Computed values

compound & space group & system & theory & result & experiment \\
\hline
In2GeSiO7 & Cm & - & DFT (LDA) & formation energy per atom -2.2 eV per atom & - \\
TiSe & Pnma & +2.4% uniaxial strain along [100] & DFT (PBEsol) & unit-cell parameter a 6.556 Å; lattice parameter b 3.387 Å; cell length c 6.096 Å; D_calc 6.225 g/cc; ⟨d_NN⟩ 2.525 Å; smallest first-neighbour distance of selenium 2.525 Å & TiSe (Pnma): a = 6.462, b = 3.494, c = 6.222 Å (diffraction, on the paper's own axes) \\
Ta₇CrN₈ & P3̄m1, No. 164 & - & DFT (PBEsol) & average volume per atom 10 Å³ per atom & - \\
Co₄Ni₄Ge₃Si₅ & Pm, No. 6 & - & DFT (r2SCAN) & average volume per atom 12 Å³ per atom & - \\